Simulation summary

DFT (PBEsol) run on LiCo₂ in #194, substitutional Fe on the Co site (Fe_{Co}) (site 1 of 2), site fraction 1/24 finished: lattice constant a = 4.672 Å, lattice constant c = 7.555 Å, mean distance from the doped site to its 6 nearest neighbours = 2.351 Å, change in volume per atom = 0.185 %
PET-OMat-S (machine-learned potential) run on Ti₃CN₂ in #164, (101̄0) surface, film 7.9 angstroms in thickness finished: surface energy = 3.00 J/m2
HSE06@PBE run on PbSnI₆ in #146, nanosheet, N = 2 layers finished: electron affinity = 5.15 eV
DFT (PBEsol) run on RuIr in #12, (100) surface, film 13.2 angstroms in thickness finished: work function = 5.38 eV
r2SCAN meta-GGA run on D019 WIr₃ in #194 finished: lattice constant a = 5.516 Å, lattice constant c = 4.409 Å; vs lab value: a = 5.499, c = 4.394 Å (powder, time-of-flight neutron diffraction)
r2SCAN meta-GGA run on 6H-LiBa₃Ru₂O₉, substitutional Mo on the Ru site (Mo_{Ru}), site fraction 1/4 (remark: not the ground state) finished: net spin moment of the cell = 8 μB, largest spin moment on one atom = 1.347 μB
DFT (PBE) run on C11b Hf₂Cu, (100) surface, film 7.8 angstroms in thickness finished: work function = 3.49 eV
DFT (PBEsol) run on Zr₂TiPdSi₄ in #6, substitutional Ge on the Si site (Ge_{Si}) (next to 2 Pd, 5 Si, 2 Ti and 3 Zr), x_Ge = 12.5% finished: density of states within about 0.4 eV of the Fermi level = 0.437 states/eV per atom
DFT (PBE) run on In₄GaP₅ in #160 finished: formation energy = -0.26 eV/atom
r2SCAN meta-GGA run on diamond-cubic Ge finished: volume = 22.8 Å³/atom; vs lab value: volume = 22.64 Å³/atom (298 K, diffraction)
DFT (PBE) run on CaZn₂Si₂ in #44, neutral Si self-interstitial (Siᵢ), 25-atom cell, chemical potentials of the pure elements finished: formation energy = 2.22 eV
DFT (PBE) run on Cr3Te4 in C2/m, (001) surface, 12.3 Å film finished: mean distance to the nearest neighbour = 2.673 Å, distance between the film's outermost nuclei = 11.47 Å, shortest distance between two atoms = 2.577 Å
revPBE run on Fe₂PtPd in #47 finished: net magnetic moment = 1.63 μB/atom
HSE06@PBE run on HfSiO4 in Cmmm finished: computed band gap = 3.77 eV; vs lab value: HfSiO4 (amorphous): band gap = 6.0 eV
DFT (PBEsol) run on Hg3Zn3TeSe5 in P31m finished: volume = 26.5 Å³/atom
PET-MAD-S 1.6+D3(BJ) (machine-learned potential) run on Cd3Br2Cl4 in P-1 finished: formation energy = -1.36 eV/atom
DFT-LDA run on 3R-MoSe₂ in #160, neutral Mo self-interstitial (Moᵢ), calculated in a cell of 36 atoms finished: computed widest gap near the Fermi level = 0.321 eV, computed gap between filled and empty levels = 0.100 eV; vs lab value: MoSe2 (R3m): optical gap = 1.54 eV (nanostructure, 1 layer, photoluminescence)
PBE+D3(BJ) run on SbVSe₄ in #10, nanosheet, 1 monolayer (remark: doubtful) finished: net magnetic moment = 0.19 μB/atom
DFT (PBE) run on wurtzite InP in P63mc, (11-20) surface, 6.3 Å film finished: surface energy = 0.56 J/m2; vs lab value: InP (F-43m): surface energy = 0.86 J/m² (single crystal, (110) face, indentation bend fracture)
DFT (PBE) run on Ag₄AlGa₃Se₄Te₄ in #5 (remark: doubtful: it includes the strain energy of another functional's geometry) finished: energy of mixing from AgAlSeTe and AgGaSeTe in the I212121 structure = 0.733 meV/atom
PW91 run on cubic perovskite BaZrO₃ finished: volume = 15.1 Å³/atom; vs lab value: volume = 14.73 Å³/atom (diffraction)
r2SCAN meta-GGA run on cubic SrSi₂, (001) surface, film 6.6 angstroms in thickness finished: surface energy = 0.92 J/m2
DFT (PBEsol) run on CaTiN₂ in #122 finished: formation energy = -1.46 eV/atom
DFT (PBE) run on Al₃PN₂ in #36 finished: volume = 13.3 Å³/atom
DFT-LDA run on Co₂AlFe in #123 finished: volume = 10.8 Å³/atom
LAK run on Bi₂Te₂Se in #166, nanosheet, N = 3 layers finished: ionization energy = 4.95 eV
DFT-LDA run on orthorhombic AgF₂, nanosheet, N = 2 layers finished: density of states within about 0.2 eV of the Fermi level = 0.630 states/eV per atom
DFT (PBEsol) run on Hf₃Sb₂S₃ in #189, (101̄0) surface, film 6.2 angstroms in thickness finished: surface energy = 1.45 J/m2
DFT (PBEsol) run on Li₂PtH₄ in #139 finished: lattice constant a = 4.751 Å, lattice constant c = 5.735 Å
DFT (PBE) run on ZnSiH₆ in #74, neutral Zn vacancy defect (Vac_{Zn}), calculated in a cell of 32 atoms finished: computed widest gap near the Fermi level = 1.391 eV, computed gap between filled and empty levels = 0.000 eV
HSE06@PBE run on Al₂O₃ in #160 finished: computed widest gap near the Fermi level = 6.067 eV, computed gap between filled and empty levels = 6.067 eV; vs lab value: Al2O3 (phase not stated): band gap = 8.7 eV
PET-OMAD-S (machine-learned potential) run on WTiO₄ in #65, (100) surface, film 10.0 angstroms in thickness finished: surface energy = 1.33 J/m2